DFT results

In the lab, unstrained BN (F-43m) shows an electronic permittivity of 4.46. Calculations on w-BN (P6_3mc, hexagonal) (+2% [0001] uniaxial strain) with DFT (PBE) yield a mean electronic relative permittivity of 4.577. With DFT (PBE), we obtain for ZrNF (F-43m, cubic) a mean electronic relative permittivity of 6.742. With PBEsol+D3(BJ), we obtain for cubic Ca3PCl3 a mean electronic relative permittivity of 4.496, a long-wavelength refractive index (mean over directions) of 2.120 and a birefringence (extraordinary less ordinary index) of 0.000. In the lab, Al2O3 (corundum, R-3c) shows a size of the birefringence of 0.008 (single crystal, visible). In the lab, Al2O3 (phase not stated) shows an electronic permittivity of 3.1 and a refractive index of 1.77 (approximate). With DFT (PBEsol), we obtain for Al2O3 (R-3, rhombohedral) a mean electronic relative permittivity of 3.202, a long-wavelength refractive index (mean over directions) of 1.790 and a birefringence (extraordinary less ordinary index) of -0.043. In experiments on BaTiO3 (phase not stated), the size of the birefringence is 0.056 (single crystal, at 546 nm, flux-grown, ferroelectric phase). In experiments on unstrained BaTiO3 (P4mm), the electronic permittivity is 5.4 and the refractive index is 2.365 (at 546 nm). With DFT (PBE), we obtain for rhombohedral BaTiO3 (-3% biaxial strain parallel to (0001)) a mean electronic relative permittivity of 5.838, a long-wavelength refractive index (mean over directions) of 2.416 and a birefringence (extraordinary less ordinary index) of -0.081. In experiments on unstrained CuAlSe2 (I-42d), the electronic permittivity is 6.3 (298 K, from refractive index squared). In experiments on unstrained CuAlSe2 (chalcopyrite, I-42d), the refractive index is 2.6. With DFT (PBEsol), we obtain for chalcopyrite CuAlSe2 (I-42d) (+3% biaxial strain in the (001) plane) (remark: doubtful) a mean electronic relative permittivity of 8.421 and a long-wavelength refractive index (mean over directions) of 2.902. Calculations on ordered Hf0.25Zr0.75O2 (C222, orthorhombic) with r2SCAN+D3(BJ)-ATM yield a mean electronic relative permittivity of 4.059 and a long-wavelength refractive index (mean over directions) of 2.015. With DFT (PBEsol), we obtain for CaMg2Sb2 (P-3m1, trigonal) (ε_biax = +1.5% in the (0001) plane, all other strains zero) (remark: doubtful) a mean electronic relative permittivity of 10.80 and a long-wavelength refractive index (mean over directions) of 3.286. With DFT (r2SCAN), we obtain for SnSi5Ge6 (C2, monoclinic) (remark: doubtful) a mean electronic relative permittivity of 14.01 and a long-wavelength refractive index (mean over directions) of 3.742. In the lab, unstrained GaN (wurtzite, P63mc) shows an electronic permittivity of 5.35 (high-frequency) and a refractive index of 2.3 (300 K). Calculations on wurtzite GaN (at the lattice parameters of AlN) with DFT (PBE) yield a mean electronic relative permittivity of 5.382, a long-wavelength refractive index (mean over directions) of 2.320 and a birefringence (extraordinary less ordinary index) of 0.019. Calculations on ordered In0.5Al0.5N (P3m1, trigonal) (-2% biaxial strain parallel to (11-20)) with DFT (PBEsol) (remark: doubtful) yield a mean electronic relative permittivity of 6.142. Experimentally, KH (Fm-3m) has a refractive index of 1.453 (at 589 nm, 298 K). With DFT (PBEsol), we obtain for NaCl-type KH a mean electronic relative permittivity of 2.846, a long-wavelength refractive index (mean over directions) of 1.687 and a birefringence (extraordinary less ordinary index) of 0.000. Experiment gives unstrained SnS2 (P-3m1) an electronic permittivity of 5.7 (along c, infrared reflectivity). With PBE+D3(BJ), we obtain for 2H-SnS2 (P-3m1) (+2% biaxial strain in the (0001) plane) (remark: doubtful) a mean electronic relative permittivity of 8.468. Calculations on AlBNP (P3m1) with DFT (PBEsol) (remark: doubtful) yield a mean electronic relative permittivity of 7.504 and a long-wavelength refractive index (mean over directions) of 2.739. With DFT (PBEsol), we obtain for MgCdZnTe3 (P3m1, trigonal) (remark: doubtful) a mean electronic relative permittivity of 7.878 and a long-wavelength refractive index (mean over directions) of 2.807. In the lab, unstrained BaBr2 (Pnma) shows a refractive index of 1.75 (at 589 nm, 298 K). With DFT (PBEsol), we obtain for BaBr2 (Fm-3m, cubic) (at the lattice parameters of BaCl2) a mean electronic relative permittivity of 3.793, a long-wavelength refractive index (mean over directions) of 1.948 and a birefringence (extraordinary less ordinary index) of 0.000. Calculations on ordered Sc0.5Al0.5N (P3m1, trigonal) with DFT (r2SCAN) yield a mean electronic relative permittivity of 5.314, a long-wavelength refractive index (mean over directions) of 2.305 and a birefringence (extraordinary less ordinary index) of -0.022. Calculations on ordered Ba0.75Ca0.25F2 (Pm-3m, cubic) with DFT-LDA yield a mean electronic relative permittivity of 2.363, a long-wavelength refractive index (mean over directions) of 1.537 and a birefringence (extraordinary less ordinary index) of 0.000. With DFT (PBE), we obtain for BaNaAgSnSe4 (C2, monoclinic) (at 2 GPa) (remark: doubtful) a mean electronic relative permittivity of 7.094 and a long-wavelength refractive index (mean over directions) of 2.663. In the lab, AlN (F-43m) shows an electronic permittivity of 4.2 (zinc blende). In the lab, AlN (P63mc) shows a refractive index of 2.11 (at 1550 nm, 300 K). Calculations on 3C-AlN with PBE+D3 yield a mean electronic relative permittivity of 4.555, a long-wavelength refractive index (mean over directions) of 2.134 and a birefringence (extraordinary less ordinary index) of 0.000. Calculations on ordered Sc0.5In0.25Al0.25N (Pmmm, orthorhombic) with DFT (PBEsol) (remark: doubtful) yield a mean electronic relative permittivity of 10.22 and a long-wavelength refractive index (mean over directions) of 3.197. Calculations on Cs3Bi (Fm-3m) (at 2 GPa) with DFT (PBE) (remark: doubtful) yield a mean electronic relative permittivity of 9.267 and a long-wavelength refractive index (mean over directions) of 3.044. As measured, unstrained AlSb (F-43m) has an electronic permittivity of 10.24. Calculations on wurtzite AlSb (-1.5% biaxial strain parallel to (10-10)) with DFT (PBEsol) (remark: doubtful) yield a mean electronic relative permittivity of 11.60. With r2SCAN+D3(BJ)-ATM, we obtain for ordered Sn0.25Si0.5Ge0.25O2 (P1, triclinic) a mean electronic relative permittivity of 2.588 and a long-wavelength refractive index (mean over directions) of 1.609. As measured, unstrained MgS (B1, Fm-3m) has a refractive index of 2.271 (at 589 nm). As measured, unstrained MgS (rock salt, Fm-3m) has an electronic permittivity of 5.1. With DFT (PBEsol), we obtain for rock-salt MgS (Fm-3m, cubic) (+1.5% biaxial strain parallel to (111)) a mean electronic relative permittivity of 5.484, a long-wavelength refractive index (mean over directions) of 2.342 and a birefringence (extraordinary less ordinary index) of -0.009. With DFT (PBEsol), we obtain for BaAlGeH (P3m1, trigonal) (-2.25% uniaxial deformation along [0001], cell otherwise fixed) (remark: doubtful) a mean electronic relative permittivity of 15.75 and a long-wavelength refractive index (mean over directions) of 3.968. Calculations on CsGeCl3 (R3m) with DFT (PBEsol) (remark: doubtful) yield a mean electronic relative permittivity of 5.625 and a long-wavelength refractive index (mean over directions) of 2.372. Calculations on AlBNAs (P-6m2, hexagonal) with PBE+D3(BJ) (remark: doubtful) yield a mean electronic relative permittivity of 10.86 and a long-wavelength refractive index (mean over directions) of 3.295. Calculations on Tl2CdTiTe4 (I-42m, tetragonal) with DFT (PBE) (remark: doubtful) yield a mean electronic relative permittivity of 11.98 and a long-wavelength refractive index (mean over directions) of 3.461. Experimentally, CsCl (Pm-3m) has an electronic permittivity of 2.63 (290 K). Calculations on α-CsCl (Pm-3m) with PBE+D4 yield a mean electronic relative permittivity of 2.929. With PBE+U+D3(BJ), we obtain for ordered Mg0.5Zn0.5O (P-4m2, tetragonal) (+0.75% biaxial strain parallel to (001)) a mean electronic relative permittivity of 3.718. Calculations on ordered Ge0.5Si2.5N4 (I-4, tetragonal) with r2SCAN+D3(BJ)-ATM yield a mean electronic relative permittivity of 4.516, a long-wavelength refractive index (mean over directions) of 2.125 and a birefringence (extraordinary less ordinary index) of 0.002.